revPBE gives fcc Li an atomic volume of 21.1 Å³/atom. Experimentally, it has a volume of 21.35 Å³/atom (diffraction).
PET-OMat-S (machine-learned potential) predicts that Br1 Ca1 Cs1 I2 [Pmmm] (-1% biaxial strain parallel to (001)) has an atomic volume of 43.6 Å³/atom.
PBEsol predicts that C1 Ge2 Si3 [P3m1] (-0.5% biaxial strain parallel to (10-10)) has an atomic volume of 17.2 Å³/atom.
PET-OMat-S (machine-learned potential) gives Bh CoPt an atomic volume of 13.6 Å³/atom. When CoPt (P4/mmm) is measured, the volume is 13.34 Å³/atom (diffraction).
rev-vdW-DF2 gives B1 N2 Sb1 [Pmmn] (pressurized to 3 GPa) an atomic volume of 11.2 Å³/atom.
PBE+D3(BJ) gives Nb2 S3 Se1 [P3m1] (-2% biaxial strain parallel to (0001)) an atomic volume of 18.7 Å³/atom.
PET-OMat-S+D3(BJ) (machine-learned potential) predicts that GaBP2 [R3m] (-3% biaxial strain in the (0001) plane) has an atomic volume of 14.8 Å³/atom.
SevenNet-0 (machine-learned potential) predicts that Al2 In1 O6 Sc1 [R3] (-1.5% uniaxial deformation along [0001]) has an atomic volume of 10.2 Å³/atom.
r2SCAN predicts that B1 Br3 Ca3 N2 [R32] (+3% biaxial strain parallel to (0001)) has an atomic volume of 25.7 Å³/atom.
PET-OMat-S+D3(BJ) (machine-learned potential) gives GaAlP2 [P3m1] an atomic volume of 20.2 Å³/atom.
PET-MAD-S 1.6 (machine-learned potential) gives Hf2 O5 Sr2 Te1 [I422] (pressurized to 6 GPa) an atomic volume of 15.8 Å³/atom.
PBE predicts that Lu4AlNbO10 [Cc] (-2.4% biaxial strain in the (100) plane) has an atomic volume of 14.1 Å³/atom.
PBEsol gives Nb3 Se8 Ta1 [P2/m] (-1.5% uniaxial deformation along [100]) an atomic volume of 21.1 Å³/atom.
PBE predicts that WN [F-43m] has an atomic volume of 12.5 Å³/atom. Experiment gives WN (P-6m2) a volume of 10.23 Å³/atom (diffraction).
PET-OMat-S (machine-learned potential) predicts that VTaC2 [P4/mmm] has an atomic volume of 10.3 Å³/atom.
SevenNet-l3i5 (machine-learned potential) gives O6 Sn1 Sr2 Zr1 [Amm2] an atomic volume of 14.3 Å³/atom.
GFN1-xTB (tight binding) gives Ge7 Si1 [P3m1] an atomic volume of 24.0 Å³/atom.
PET-MAD-S 1.6 (machine-learned potential) predicts that Mo1 P4 Ta1 V2 [P-6m2] has an atomic volume of 14.2 Å³/atom.
rigid-ion Morse (force field) gives Ge1 O8 Si2 Sn1 [P1] (-0.8% uniaxial deformation along [001]) an atomic volume of 17.9 Å³/atom.
EAM (force field) gives CuZr [Cm] (+2.4% uniaxial strain along [100]) (remark: doubtful: it relaxed to a cell whose proportions differ from the given one's by over 8%) an atomic volume of 18.3 Å³/atom.
LDA gives Ga1 Ge2 Sb1 Te5 [P3m1] (+0.8% biaxial strain parallel to (0001)) an atomic volume of 26.5 Å³/atom.
MACE-MPA-0 (machine-learned potential) gives Co1 Fe2 Mn1 Pd8 [Pmm2] an atomic volume of 14.6 Å³/atom.
PBE gives rutile HfO2 an atomic volume of 12.9 Å³/atom. In experiments on HfO2 (P21/c), the volume is 11.53 Å³/atom (diffraction).
GFN1-xTB (tight binding) predicts that Ga3 In1 O6 [Cm] (+1% biaxial strain parallel to (001)) has an atomic volume of 12.0 Å³/atom.